{"compound": "ordered Sn0.4Ge0.6", "space_group": "R3m, No. 160", "method": "PET-OMat-S (machine-learned potential)", "V/N [Å³ per atom]": 28.8}
{"compound": "C4H6Se2", "space_group": "Fdd2", "method": "PBEsol+D3(BJ)", "V/N [Å³ per atom]": 12.2}
{"compound": "L12 Ni3Pt", "space_group": "Pm-3m, No. 221", "method": "DFT (PBEsol)", "V/N [Å³ per atom]": 11.7}
{"compound": "SnWO5", "space_group": "C2", "system": "+3% uniaxial strain along [010]", "method": "MACE-MPA-0 (machine-learned potential)", "V/N [Å³ per atom]": 12.6}
{"compound": "ordered CsAl0.5Ga0.5C2O6", "space_group": "P-1, No. 2", "system": "uniaxially strained by -1% along [100]", "method": "DFT (PBEsol)", "V/N [Å³ per atom]": 13.2}
{"compound": "3R graphite (carbon)", "method": "rev-vdW-DF2", "V/N [Å³ per atom]": 8.8, "lab value": "volume 8.74 Å³/atom (diffraction)"}
{"compound": "W2MoCo3 intermetallic", "space_group": "Pmm2, No. 25", "system": "at p = 6 GPa", "method": "DFT (PBEsol)", "V/N [Å³ per atom]": 12.6}
{"compound": "LaPtAlGe (lanthanum platinum aluminum germanide)", "space_group": "Cmcm, No. 63", "method": "MACE-MPA-0 (machine-learned potential)", "V/N [Å³ per atom]": 21.4}
{"compound": "Mg3VRh4 intermetallic", "space_group": "R-3m, No. 166", "method": "DFT (PBEsol)", "V/N [Å³ per atom]": 14.2}
{"compound": "ordered ZrSSe0.75Te0.25", "space_group": "P3m1, No. 156", "method": "rev-vdW-DF2", "V/N [Å³ per atom]": 24.4}
{"compound": "CuRhAl12 intermetallic", "space_group": "R-3, No. 148", "method": "DFT (PBEsol)", "V/N [Å³ per atom]": 15.3}
{"compound": "V2MoO8 (vanadium molybdenum oxide)", "space_group": "Cmm2, No. 35", "system": "uniaxially strained by +0.75% along [100]", "method": "PBEsol+U", "V/N [Å³ per atom]": 12.9, "lab value": "unstrained V2MoO8 (Cmm2): volume 13.18 Å³/atom (diffraction)"}
{"compound": "Ti2N2O", "space_group": "P-3m1, No. 164", "method": "TM", "V/N [Å³ per atom]": 10.0}
{"compound": "SiGe2", "space_group": "P6222, No. 180", "method": "DFT (r2SCAN)", "V/N [Å³ per atom]": 17.8}
{"compound": "Zr4S5Se2Te", "space_group": "P3m1", "system": "at 2 GPa", "method": "r2SCAN+D3(BJ)", "V/N [Å³ per atom]": 23.0}
{"compound": "Ca2PbCl6 (calcium lead chloride)", "space_group": "P-31m, No. 162", "method": "HSE06+D3", "V/N [Å³ per atom]": 29.8}
{"compound": "ordered Ba0.5Sr0.5Cl2", "space_group": "P4/mmm, No. 123", "system": "ε_biax = +0.8% in the (110) plane", "method": "hybrid DFT (HSE06)", "V/N [Å³ per atom]": 31.2}
{"compound": "Tl2FeSe2", "space_group": "Ibam", "method": "PET-OMat-S (machine-learned potential)", "remark": "not the ground state", "V/N [Å³ per atom]": 29.4}
{"compound": "Hf4Pt3Pd intermetallic", "space_group": "Pm, No. 6", "method": "rMS-RPBEl", "V/N [Å³ per atom]": 18.4}
{"compound": "Cs4Cu2PBi", "space_group": "Amm2", "method": "MACE-MPA-0 (machine-learned potential)", "V/N [Å³ per atom]": 38.5}
{"compound": "TaSn3S2Se6", "space_group": "P3m1", "method": "r2SCAN+rVV10", "V/N [Å³ per atom]": 24.6}
{"compound": "KBeP", "space_group": "P63/mmc", "method": "optPBE-vdW", "V/N [Å³ per atom]": 21.0}
{"compound": "PbFe4As10O22", "space_group": "P-1, No. 2", "system": "ε_biax = +1% in the (001) plane", "method": "rVV10", "remark": "not the ground state", "V/N [Å³ per atom]": 15.3, "lab value": "unstrained PbFe4As10O22 (P-1): volume 15.02 Å³/atom (diffraction)"}
{"compound": "A15 V3Au", "space_group": "Pm-3n, No. 223", "system": "uniaxially strained by -0.5% along [001]", "method": "MS-PBEl", "V/N [Å³ per atom]": 14.1, "lab value": "unstrained V3Au (Pm-3m): volume 15.57 Å³/atom (diffraction)"}
{"compound": "Mn3CoGa4 intermetallic", "space_group": "P4/mmm, No. 123", "method": "PET-OMat-S (machine-learned potential)", "V/N [Å³ per atom]": 13.1}
{"compound": "AlN", "space_group": "F-43m", "system": "at 9 GPa", "method": "MEAM (force field)", "V/N [Å³ per atom]": 10.0, "lab value": "AlN (P63mc) at ambient pressure: volume 10.43 Å³/atom (diffraction)"}
{"compound": "LaCoZn3", "space_group": "Pm-3m", "system": "at 10 GPa", "method": "DFT (PBEsol)", "V/N [Å³ per atom]": 17.2}
{"compound": "AlGaSnBi2 intermetallic", "space_group": "P4/nmm, No. 129", "method": "PET-OMat-S (machine-learned potential)", "V/N [Å³ per atom]": 27.0}
{"compound": "CrMnSb2O8", "space_group": "Cmmm", "method": "DFT (PBEsol)", "V/N [Å³ per atom]": 10.9}
{"compound": "GeSi3C3", "space_group": "R3m", "system": "at 5 GPa", "method": "SevenNet-0 (machine-learned potential)", "V/N [Å³ per atom]": 11.2}
{"compound": "Sc2In2SbTe3", "space_group": "Imm2, No. 44", "method": "DFT (PBEsol)", "V/N [Å³ per atom]": 28.1}
{"compound": "AlB4N5", "space_group": "I-4m2, No. 119", "system": "ε_biax = -1% in the (100) plane", "method": "PET-MAD-S 1.6+D3(BJ) (machine-learned potential)", "V/N [Å³ per atom]": 6.5}